Simulation summary

Zn2TeSe [P3m1] was studied in r2SCAN meta-GGA, where its volume equals 25.6 A^3/atom.
Within r2SCAN meta-GGA, ScAu₃ intermetallic [P6₃/mmc] is found to have a volume of 18.1 A^3/atom.
Within rigid-ion Morse (force field), hexagonal delafossite ScCuO₂ is found to have a volume of 12.7 A^3/atom. As measured, it has a volume of 12.79 Å³/atom (250 K, diffraction).
the iron cobalt nickel boride Fe₂CoNiB₄ [Pmm2] ((1,1) superlattice) was studied in DFT (PBEsol), where its volume equals 7.7 A^3/atom.